- Ni$_{5}$Ge$_{2}$Si$_{3}$ [#12]: DFT (PBEsol) (remark: without LO-TO splitting) highest phonon wavenumber at q = 0 (without LO–TO splitting) 385 cm-1
- Y$_{3}$Ir$_{2}$Ga$_{2}$Sb$_{2}$ [#12]: SevenNet-0 (machine-learned potential) (remark: without LO-TO splitting) highest phonon wavenumber at q = 0 (without LO–TO splitting) 207 cm-1
- In$_{6}$SbAs$_{2}$P$_{3}$ [#157], (0001) plane strained biaxially by +1%: PET-MAD-S 1.6 (machine-learned potential) (remark: without LO-TO splitting) highest phonon wavenumber at q = 0 (without LO–TO splitting) 299 cm-1
- tetragonal WSi2 [I4/mmm], +2.4% uniaxial strain along [110]: DFT (PBEsol) (remark: without LO-TO splitting) highest phonon wavenumber at q = 0 (without LO–TO splitting) 448 cm-1 [expt.: WSi2 (I4/mmm): highest zone-centre phonon = 450 cm⁻¹ (film, Raman scattering)]
- SiO2 [Fd-3m], +1% biaxial strain in the (111) plane: non-SCC DFTB (tight binding) (remark: without LO-TO splitting) highest phonon wavenumber at q = 0 (without LO–TO splitting) 1258 cm-1 [expt.: unstrained SiO2 (rutile (stishovite), P42/mnm): highest zone-centre phonon = 967 cm⁻¹ (Raman scattering)]
- elpasolite cesium silver antimony chloride, +1.8% shear, axes [110] and [001]: DFT (PBEsol) (remark: without LO-TO splitting) highest phonon wavenumber at q = 0 (without LO–TO splitting) 269 cm-1 [expt.: unstrained Cs2AgSbCl6 (Fm-3m): highest zone-centre phonon = 288 cm⁻¹ (powder, Raman)]
- Ti4Si3Ge [P2/m]: PET-OMat-S (machine-learned potential) (remark: without LO-TO splitting) highest phonon wavenumber at q = 0 (without LO–TO splitting) 373 cm-1
- ScIn$_{3}$N$_{4}$ [#221]: DFT-LDA (remark: without LO-TO splitting) highest phonon wavenumber at q = 0 (without LO–TO splitting) 502 cm-1
- 9R lithium metal [#166]: BLYP (remark: without LO-TO splitting) highest phonon wavenumber at q = 0 (without LO–TO splitting) 278 cm-1
- GaB$_{2}$N$_{2}$P [#156]: DFT (PBE) (remark: without LO-TO splitting) highest phonon wavenumber at q = 0 (without LO–TO splitting) 968 cm-1
- ZrSSe, 2D sheet: r2SCAN meta-GGA (remark: without LO-TO splitting) highest phonon wavenumber at q = 0 (without LO–TO splitting) 322 cm-1
- In4TeSeS2 [P3m1]: rVV10 (remark: without LO-TO splitting) highest phonon wavenumber at q = 0 (without LO–TO splitting) 241 cm-1